Simulation summary

Calculations on TaC in P-62m with DFT-PBEsol yield a density of electronic states g(E) within roughly 0.2 eV on either side of the Fermi level of 0.603 states/eV per atom. With v2-sregTM, we obtain for L12 VPt$_{3}$ (pressurized to 3 GPa) a density of electronic states g(E) within roughly 0.2 eV on either side of the Fermi level of 0.947 states/eV per atom, a spin polarization near the Fermi level of 67.74 % and a largest atomic spin magnetic moment of 1.431 μ_B. Experiment gives VPt3 (phase not stated) at ambient pressure an ordered moment of 1 μB (for V, 1.7 K, atomically ordered). Calculations on PtAuPb2 in R-3m with DFT-r2SCAN yield a density of 13.72 g/cm^3, a lattice parameter a of 4.047 Å, a c of 20.64 Å and a shortest distance between gold and a neighbouring atom of 2.977 Å. Calculations on ZrTe2 in R-3m with r2SCAN+D3(BJ) yield a lattice parameter a of 3.986 Å, a c of 20.91 Å, a density of 6.000 g/cm^3 and an average nearest-neighbor distance of 2.904 Å. Experiment gives ZrTe2 (P-3m1) a density of 6.38 g/cm³. Calculations on Sc2VAsO8 in Amm2 (+2.25% biaxial strain in the (001) plane, other dimensions held) with PET-OMat-S (machine-learned potential) yield a strain-induced change in total energy of 8.641 meV atom⁻¹ and a mean in-plane stress σ$_{∥}$ (positive = tensile) of 4.374 GPa. Calculations on Al2 Co1 Ni5 in I4/mmm, No. 139 with EAM (force field) yield a B$_{0}$ of 116 GPa. Calculations on Mo1 Pt1 W2 in R$\bar{3}$m, No. 166 with MACE-MPA-0 (machine-learned potential) yield a lowest optical phonon frequency at Γ (imaginary shown as negative) of -50.38 1/cm. With DFT (LDA), we obtain for pyrite-type SiO$_{2}$ (remark: doubtful: it includes the strain energy of another functional's geometry) an E$_{f}$ of -2.81 eV/atom. Experiment gives SiO2 (P3221) a formation enthalpy of -910.6 kJ/mol (298.15 K, CODATA key value). Calculations on Nb4Mo3Ru in Pmmm (+2% biaxial strain in the (001) plane) with LDA (VWN) yield a density of electronic states g(E) within roughly 0.2 eV on either side of the Fermi level of 0.624 states/eV per atom. With vdW-DF-cx, we obtain for Fe2 Ga1 Ge1 Mn4 in Pmmm, No. 47 (remark: doubtful: it includes the strain energy of another functional's geometry) an E$_{f}$ of -0.02 eV/atom. With MS2, we obtain for As1 Ba1 K1 in P$\bar{6}$2m, No. 189 (keeping the KBaSb lattice) a calculated bandgap energy of 0.65 eV. With DFT-PBEsol, we obtain for Ba1 H1 Lu1 Te2 in P4/mmm, No. 123 a mean atomic volume of 28.8 Å3/atom.